{"compound": "orthorhombic Sr3Al2SnGe", "space_group": "Imm2", "method": "DFT (r2SCAN)", "lattice constant a [Å]": 4.363, "cell length b [Å]": 4.935, "c lattice constant [Å]": 19.60, "ρ [g/cc]": 4.000, "average nearest-neighbour interatomic distance [Å]": 2.942}
{"compound": "rhombohedral SrAlB2O6", "space_group": "R-3", "system": "pressure: 6 GPa", "method": "DFT (r2SCAN)", "lattice constant a [Å]": 4.847, "c lattice constant [Å]": 15.14, "ρ [g/cc]": 3.756, "average nearest-neighbour interatomic distance [Å]": 1.529, "smallest first-neighbour distance of strontium [Å]": 2.579, "longest Sr bond length in the first coordination shell [Å]": 2.579}
{"compound": "rhombohedral BAl6P6Sb", "space_group": "R3m", "method": "DFT (r2SCAN)", "lattice constant a [Å]": 3.848, "c lattice constant [Å]": 66.80, "ρ [g/cc]": 2.793, "average nearest-neighbour interatomic distance [Å]": 2.312}
{"compound": "tetragonal RhPd", "space_group": "I4_1/amd", "system": "+2% [001] uniaxial strain", "method": "DFT (r2SCAN)", "lattice constant a [Å]": 3.829, "c lattice constant [Å]": 7.867, "ρ [g/cc]": 12.05, "average nearest-neighbour interatomic distance [Å]": 2.708, "smallest first-neighbour distance of palladium [Å]": 2.708, "longest Pd bond length in the first coordination shell [Å]": 2.745}
{"compound": "tetragonal Fe3CoNi4", "space_group": "P4/mmm", "method": "DFT (PBEsol)", "lattice constant a [Å]": 2.457, "c lattice constant [Å]": 14.15, "ρ [g/cc]": 8.972, "average nearest-neighbour interatomic distance [Å]": 2.456}
{"compound": "hexagonal W4MoN5", "space_group": "P-6m2", "system": "biaxial ε_∥ = -0.5%, (11-20) plane", "method": "DFT (r2SCAN)", "lattice constant a [Å]": 2.850, "c lattice constant [Å]": 14.39, "ρ [g/cc]": 14.72, "average nearest-neighbour interatomic distance [Å]": 2.172, "smallest first-neighbour distance of nitrogen [Å]": 2.144, "longest N bond length in the first coordination shell [Å]": 2.227}
{"compound": "orthorhombic Sb2O3", "space_group": "Pccn", "method": "rev-vdW-DF2", "lattice constant a [Å]": 4.911, "cell length b [Å]": 12.39, "c lattice constant [Å]": 5.425, "ρ [g/cc]": 5.864, "average nearest-neighbour interatomic distance [Å]": 2.030, "shortest interatomic distance involving Sb [Å]": 2.020, "expt.": "a = 4.891, b = 12.43, c = 5.406 Å (beta, orthorhombic valentinite, 20 K, powder neutron diffraction, on the paper's own axes), density 5.72 g/cm³ (valentinite)"}
{"compound": "rhombohedral Co4CuAl5", "space_group": "R-3m", "system": "biaxial ε_∥ = +3%, (0001) plane", "method": "DFT (r2SCAN)", "lattice constant a [Å]": 4.145, "c lattice constant [Å]": 24.44, "ρ [g/cc]": 5.949, "average nearest-neighbour interatomic distance [Å]": 2.415, "smallest first-neighbour distance of cobalt [Å]": 2.400, "longest Co bond length in the first coordination shell [Å]": 2.914}
{"compound": "orthorhombic Sc3Ga2Al3P8", "space_group": "Cmm2", "system": "biaxial ε_∥ = -0.8%, (001) plane", "method": "DFT (r2SCAN)", "lattice constant a [Å]": 7.850, "cell length b [Å]": 7.854, "c lattice constant [Å]": 11.58, "ρ [g/cc]": 2.805, "average nearest-neighbour interatomic distance [Å]": 2.407, "smallest first-neighbour distance of aluminum [Å]": 2.368}
{"compound": "trigonal Li2MgNi3H9", "space_group": "P-3m1", "system": "biaxial ε_∥ = -1.5%, (0001) plane", "method": "DFT (r2SCAN)", "lattice constant a [Å]": 4.525, "c lattice constant [Å]": 5.690, "ρ [g/cc]": 3.677, "average nearest-neighbour interatomic distance [Å]": 1.734, "smallest first-neighbour distance of lithium [Å]": 2.205, "longest Li bond length in the first coordination shell [Å]": 2.398}
{"compound": "orthorhombic CrWB8", "space_group": "Pmn2_1", "system": "pressure: 8 GPa", "method": "DFT (r2SCAN)", "lattice constant a [Å]": 2.893, "cell length b [Å]": 11.16, "c lattice constant [Å]": 4.809, "ρ [g/cc]": 6.894, "average nearest-neighbour interatomic distance [Å]": 1.819, "smallest first-neighbour distance of boron [Å]": 1.705}
{"compound": "ZrRuCoGa", "space_group": "F-43m", "method": "DFT (r2SCAN)", "lattice constant a [Å]": 6.146, "ρ [g/cc]": 9.182, "average nearest-neighbour interatomic distance [Å]": 2.661}
{"compound": "tetragonal Ba2AuAg3Ge4", "space_group": "P-4m2", "system": "pressure: 1.5 GPa", "method": "DFT (r2SCAN)", "lattice constant a [Å]": 4.586, "c lattice constant [Å]": 10.71, "ρ [g/cc]": 8.001, "average nearest-neighbour interatomic distance [Å]": 2.825, "smallest first-neighbour distance of gold [Å]": 2.660, "longest Au bond length in the first coordination shell [Å]": 2.660}
{"compound": "orthorhombic CrV2CN2", "space_group": "Fmmm", "method": "DFT (PBEsol)", "lattice constant a [Å]": 4.065, "cell length b [Å]": 4.068, "c lattice constant [Å]": 12.35, "ρ [g/cc]": 6.309, "average nearest-neighbour interatomic distance [Å]": 1.977}
{"compound": "trigonal ZnPtF6", "space_group": "P-31c", "method": "DFT (r2SCAN)", "lattice constant a [Å]": 4.908, "c lattice constant [Å]": 9.300, "ρ [g/cc]": 6.410, "average nearest-neighbour interatomic distance [Å]": 1.956, "expt.": "ZnPtF6 (LiSbF6 type, R-3): density 6.31 g/cm³ (powder)"}
{"compound": "CrPd5Te", "space_group": "P4/mmm", "system": "at 4 GPa", "method": "DFT (r2SCAN)", "lattice constant a [Å]": 3.940, "c lattice constant [Å]": 7.428, "ρ [g/cc]": 10.25, "average nearest-neighbour interatomic distance [Å]": 2.686, "smallest first-neighbour distance of tellurium [Å]": 2.658, "longest Te bond length in the first coordination shell [Å]": 2.658}
{"compound": "tetragonal RaCr2Bi2", "space_group": "I4/mmm", "system": "biaxial ε_∥ = +2%, (110) plane", "method": "DFT (PBEsol)", "lattice constant a [Å]": 4.721, "c lattice constant [Å]": 12.88, "ρ [g/cc]": 8.661, "average nearest-neighbour interatomic distance [Å]": 2.968, "smallest first-neighbour distance of bismuth [Å]": 2.782, "longest Bi bond length in the first coordination shell [Å]": 2.782}
{"compound": "cubic Y4P3Bi", "space_group": "Pm-3m", "system": "pressure: 1 GPa", "method": "DFT (r2SCAN)", "lattice constant a [Å]": 5.833, "ρ [g/cc]": 5.500, "average nearest-neighbour interatomic distance [Å]": 2.917, "smallest first-neighbour distance of bismuth [Å]": 2.917, "longest Bi bond length in the first coordination shell [Å]": 2.917, "(V − V_0)/V_0 [%]": -1.257}
{"compound": "orthorhombic Fe2Pd3Ni3", "space_group": "Pmmm", "method": "DFT (PBEsol)", "lattice constant a [Å]": 3.634, "cell length b [Å]": 3.706, "c lattice constant [Å]": 7.339, "ρ [g/cc]": 10.20, "average nearest-neighbour interatomic distance [Å]": 2.547, "smallest first-neighbour distance of iron [Å]": 2.525}
{"compound": "BaSrSbI", "space_group": "R3m", "method": "hybrid DFT (HSE06)", "lattice constant a [Å]": 4.968, "c lattice constant [Å]": 24.35, "ρ [g/cc]": 4.533, "average nearest-neighbour interatomic distance [Å]": 3.408}
{"compound": "rhombohedral In2Ga5As5Sb2", "space_group": "R3m", "system": "pressure: 1 GPa", "method": "DFT (r2SCAN)", "lattice constant a [Å]": 4.173, "c lattice constant [Å]": 71.64, "ρ [g/cc]": 5.518, "average nearest-neighbour interatomic distance [Å]": 2.501, "smallest first-neighbour distance of gallium [Å]": 2.438, "longest Ga bond length in the first coordination shell [Å]": 2.625}
{"compound": "rhombohedral Ba2PtNi3", "space_group": "R-3m", "method": "DFT (r2SCAN)", "lattice constant a [Å]": 5.450, "c lattice constant [Å]": 13.11, "ρ [g/cc]": 9.541, "average nearest-neighbour interatomic distance [Å]": 2.842, "smallest first-neighbour distance of barium [Å]": 3.143, "longest Ba bond length in the first coordination shell [Å]": 3.324}
{"compound": "orthorhombic Lu4CO3", "space_group": "Cmmm", "system": "biaxial ε_∥ = -3%, (001) plane", "method": "DFT (r2SCAN)", "lattice constant a [Å]": 6.506, "cell length b [Å]": 9.189, "c lattice constant [Å]": 3.424, "ρ [g/cc]": 12.33, "average nearest-neighbour interatomic distance [Å]": 2.292, "smallest first-neighbour distance of oxygen [Å]": 2.298}
{"compound": "trigonal Au3Cu2", "space_group": "P-3m1", "method": "DFT (r2SCAN)", "lattice constant a [Å]": 4.255, "c lattice constant [Å]": 5.235, "ρ [g/cc]": 14.53, "average nearest-neighbour interatomic distance [Å]": 2.591, "smallest first-neighbour distance of gold [Å]": 2.591, "longest Au bond length in the first coordination shell [Å]": 3.058}